Simulation summary

[DFT-HSE06] Ba3O2S (space group P-3m1): lattice constant a = 4.093 Å, lattice constant c = 10.14 Å, density = 5.375 g/cm³, mean distance to the nearest neighbour = 2.864 Å
[DFT-PBEsol] Be₂Si₂Bi₃Sb (space group C2): lowest optical phonon at the zone centre (negative if imaginary) = 53.93 cm⁻¹
[HISS] Ba₂GaNbO₆ (space group Fm-3m), biaxially strained by -3% in the (111) plane: computed band gap = 5.55 eV
[DFT-r2SCAN] ordered PbZnS₁.₅Te₀.₅ (space group R3m), in the unit cell of Cd₂Zn₂S₃Te: lowest optical phonon at the zone centre (negative if imaginary) = -50.73 cm⁻¹
[vdW-DF-C09] Hf₃Rh₆Zn₂Ga (space group Immm): density of states within about 0.4 eV of the Fermi level = 0.465 states/eV per atom
[PET-MAD-S 1.6 (machine-learned potential)] ordered HgSn₀.₅Ge₀.₅P₂ (space group I-4): elastic constant C44 = 42.50 GPa, Poisson's ratio (Hill average) = 0.297, longitudinal speed of sound in a polycrystal = 4.182 km/s, transverse speed of sound in a polycrystal = 2.246 km/s, elastic Debye temperature = 259.3 K
[DFT-PBEsol] K₂SrOsO₆ (space group Fm-3m): formation energy = -1.72 eV/atom
[RS-DDH+SOC] ordered MgS₀.₂Se₀.₂Te₀.₆ (space group R3m), +0.8% strain applied along the [0001] axis: computed smallest direct gap = 2.650 eV
[DFT-r2SCAN] Cu₄SiP (space group R-3m): phonon-limited resistivity at 300 K = 7.1 μΩ cm
[DFT (LDA)] NbZrAg (space group I4mm), in the unit cell of HfZrAg: computed band gap = 0.00 eV
[r2SCAN+D3(BJ)-ATM] TiIn₆ (space group Fm-3m), in the unit cell of ZrIn₆ (remark: doubtful): net magnetic moment = 0.06 μB/atom
[MGGAC] ordered HgS₀.₂₅Te₀.₇₅ (space group R3m), in the unit cell of Cd₄STe₃: density of states within about 0.2 eV of the Fermi level = 0.030 states/eV per atom
[DFT-HSE06] LiCdPO4 (space group I-4): computed band gap = 5.07 eV
[DFT-PBEsol] TiCu2Ge (space group P4/mmm): phonon-limited resistivity at 300 K = 21.9 μΩ cm
[r2SCAN+rVV10] Ta2RuNi (space group P4/mmm): formation energy = -0.23 eV/atom
[OFR2] Ta₆Ni₃Pt (space group Amm2): density of states within about 0.4 eV of the Fermi level = 0.795 states/eV per atom
[DFT-r2SCAN] TiAu₄ (space group I4/m): lattice constant a = 6.533 Å, lattice constant c = 3.972 Å, density = 16.37 g/cm³, mean distance to the nearest neighbour = 2.807 Å; vs experiment: a = 6.459 Å (NiMo4 type)
[MACE-MPA-0 (machine-learned potential)] InAuO2 (space group P63/mmc): formation energy = -1.11 eV/atom
[DFT-PBEsol] TiGe (space group P213): density of states within about 0.2 eV of the Fermi level = 0.972 states/eV per atom
[HSEsol+SOC] Ta5Mo3 (space group P4/mmm): volume = 16.6 Å³/atom
[MS1] Cs₃Ga₃Sb₂AsH₃ (space group R3): volume = 27.6 Å³/atom
[PET-OMAD-S (machine-learned potential)] TiV2C2N (space group C2): volume = 9.0 Å³/atom
[DFT-r2SCAN] ScMoCr₄ (space group F-43m): lowest optical phonon at the zone centre (negative if imaginary) = 187.7 cm⁻¹
[M08-SO] ordered Ga₀.₂₅Al₀.₇₅N (space group C2/m), biaxially strained by -1.5% in the (001) plane: computed band gap = 7.88 eV; vs experiment: Ga0.25Al0.75N (alloy, wurtzite, P63mc): band gap = 5.25 eV (film, 300 K, deep-UV photoluminescence)